compound  space group  case  theory  remark  result  measured
LiSr₃RuO₆  #167  (011̄2) slab  DFT-r2SCAN  -  surface energy 1.07 J/m2  -
β-indium(II) selenide  #194  titanium dopant on a selenium site  the study of a defect (r²SCAN+rVV10, along one configuration coordinate)  -  defect luminescence FWHM at 300 K 0.44 eV; Huang-Rhys factor of the defect 82.9  -
CaMgB₂O₅  #14  -  DFT-r2SCAN  -  V/N 10.2 Å3/atom  volume 10.21 Å³/atom (diffraction)
HgCdSbCl  #51  (0 0 1) slab  r²SCAN+rVV10  -  ionization energy 5.75 eV  -
OsSi₇O₁₆  #1  -  DFT-HSE06  -  theoretical smallest direct gap 2.41 eV  -
CaRhIn  #62  -  DFT-r2SCAN  -  V/N 21.8 Å3/atom  -
Ruddlesden-Popper Ba2ZrO4  I4/mmm  K on Ba's site  derived from HSE06, and from the study of a defect (r²SCAN, against HSE06's band edges, with one trapped carrier's self-interaction removed)  -  energy distance of the dopant acceptor level from the valence or conduction band edge, whichever is closer 0.77 eV  -
Y₂Ni₂Ga  #71  (0 0 1) slab, no spin  DFT-r2SCAN  -  surface energy 1.22 J/m2  -
ordered Zr₀.₂₅Ti₀.₇₅N  #65  dilute-limit H incorporation  DFT-r2SCAN  -  solution energy of H on the N site -0.32 eV; heat of solution of hydrogen on the nitrogen sublattice at the solubility limit 0.13 eV; relaxation volume of H on the N site -0.1 Å3  -
RbPtSi  #62  -  DFT-r2SCAN  -  density ρ 5.28 g/cc; decomposition energy (negative if stable) 134 meV per atom; E_coh 4.13 eV per atom; Fermi-level density of states 0.29 per eV per atom  -
Sr₃Ni₂In₃  #12  (1 0 0) slab  BEEF-vdW, on RPBE's structures  -  adsorption energy ΔE_H calculated with the BEEF-vdW functional -0.28 eV; adsorption energy ΔE_O calculated with the BEEF-vdW functional -1.50 eV; E_ads(H) − E_ads(O) (BEEF-vdW) 1.23 eV  -
FeCo₂Si₂  #51  -  DFT-r2SCAN  -  theoretical energy band gap 0.00 eV  -
BaAgP  #194  (101̄2) slab  DFT-r2SCAN  -  ionization energy 3.05 eV  -
GaAsO4  I-4  no spin  DFT-r2SCAN  -  density ρ 3.57 g/cc; E_coh 4.48 eV per atom  GaAsO4 (hexagonal, P3121): density 4.2 g/cm³
GaIr₂O₆  #150  -  DFT-r2SCAN  the magnetic order is undecided  maximum local magnetic moment 0.54 μ_B; saturation magnetic polarisation Js 0.00 T; magnitude of the spin polarisation of the Fermi-level density of states 0.00 %; lowest energy among non-FM spin configurations, referenced to FM -2 meV per magnetic atom  -
Ba₃BiN  #194  -  r²SCANh  -  theoretical energy band gap 1.59 eV  -
Ga₂Si₂O₇  #15  -  r²SCAN+rVV10  -  DOS effective mass of electrons mde 0.41 m_e; density of states effective mass of holes mdh 7.08 m_e; minimum CB to CB+1 separation ΔE_min around the CBM 1.93 eV; lightest principal electron mass 0.38 m_e; maximum directional electron effective mass 0.47 m_e; abs(Ec↑ − Ec↓) 0.00 eV  -
Al2CS  I-42d  Li on Al's site  the study of a defect (r²SCAN, against HSE06's band edges)  -  ΔHf of the defect at EF = E_VBM + Eg/2 in its most favorable growth limit 3.72 eV  -
Zr₂Te₃  #148  -  DFT-r2SCAN  -  theoretical energy band gap 0.00 eV  -
Sr₂HfS₄  #61  neutral sulfur-site vacancy  DFT-r2SCAN  -  vacancy-induced change in total magnetic moment 0.00 μ_B  -
rutile titanium(IV) oxide  -  nickel interstitial defect  r²SCAN, against HSE06's band edges  -  donor energy level below the bottom of the conduction band 0.31 eV; distance of the deepest charge transition level from the closer band edge 1.59 eV  -
Bi₄O₇  #2  -  DFT-HSE06  -  theoretical energy band gap 2.19 eV  band gap 1.82 eV (powder, UV-vis diffuse reflectance)
MgHg2Cd2Te5  I-4m2  (001) surface  DFT-r2SCAN  may be polar  surface energy 0.93 J/m2  -
silver tetrathioarsenate  #121  (1 0 1) slab  DFT-r2SCAN  -  surface energy 0.25 J/m2  -